1. LuGdO4 in Cm, no. 8: PBEsol+SOC largest local magnetic moment (spin contribution) 6.733 Bohr magnetons, maximum magnitude of the site-projected orbital moment 0.016 Bohr magnetons
2. Na2TiCrSe4 in P2/m, no. 10: r²SCAN+SOC largest local magnetic moment (spin contribution) 3.313 Bohr magnetons, maximum magnitude of the site-projected orbital moment 0.022 Bohr magnetons
3. Ba2LaRuO6 in P-1, no. 2, +1% biaxial strain parallel to (100), zero out-of-plane strain: PBEsol (remark: not the ground state) largest local magnetic moment (spin contribution) 1.676 Bohr magnetons, E_strain 2.681 meV per atom, average in-plane stress (σxx + σyy)/2 (tensile > 0) 2.738 GPa; vs expt.: unstrained Ba2LaRuO6 (P-1): ordered moment 1.96 μB (powder, for Ru, neutron diffraction)
4. hexagonal Gd2O2S: LDA largest local magnetic moment (spin contribution) 6.877 Bohr magnetons; vs expt.: ordered moment 6.78 μB (powder, for Gd, 1.8 K, magnetisation plateau above 12 T)
5. FeHCl6 in C2/m, at 2 GPa: HSE06 largest local magnetic moment (spin contribution) 3.081 Bohr magnetons
6. hexagonal Gd2O3: TASK largest local magnetic moment (spin contribution) 6.746 Bohr magnetons
7. GdVO4 in P4/nbm, no. 125, uniaxial [110] strain of -3%, laterally clamped: PBEsol largest local magnetic moment (spin contribution) 6.871 Bohr magnetons, E_strain 7.201 meV per atom, σ_uniaxial (tensile > 0) -6.679 GPa
8. MgFe2O3 in C2/m, no. 12: r²SCAN+SOC (remark: not the ground state) largest local magnetic moment (spin contribution) 3.559 Bohr magnetons, maximum magnitude of the site-projected orbital moment 0.063 Bohr magnetons
9. Pb2FeO2F2 in I4/mmm, no. 139: HSE03 largest local magnetic moment (spin contribution) 3.594 Bohr magnetons
10. InNiF6 in R-3, no. 148, uniaxial [0001] strain of -1.5%: r²SCAN largest local magnetic moment (spin contribution) 2.247 Bohr magnetons, E_strain 0.555 meV per atom, σ_uniaxial (tensile > 0) -0.899 GPa
11. Cd2MnI5Cl in Cm, no. 8: rVV10 largest local magnetic moment (spin contribution) 4.387 Bohr magnetons
12. Fe2BiSbO8 in Immm, no. 71, uniaxial [100] strain of +0.8%: r²SCAN largest local magnetic moment (spin contribution) 4.050 Bohr magnetons, E_strain 0.657 meV per atom, σ_uniaxial (tensile > 0) 2.263 GPa
13. KTbS2 in R-3m: r²SCAN largest local magnetic moment (spin contribution) 5.944 Bohr magnetons
14. VInAsF6 in P3, no. 143, keeping the VInSbF6 lattice: optB88-vdW+U largest local magnetic moment (spin contribution) 2.748 Bohr magnetons
15. Ce2PdZnO6 in R-3, no. 148: PBEsol largest local magnetic moment (spin contribution) 0.669 Bohr magnetons
16. V2CrS6 in P-31m: HSE12 largest local magnetic moment (spin contribution) 2.895 Bohr magnetons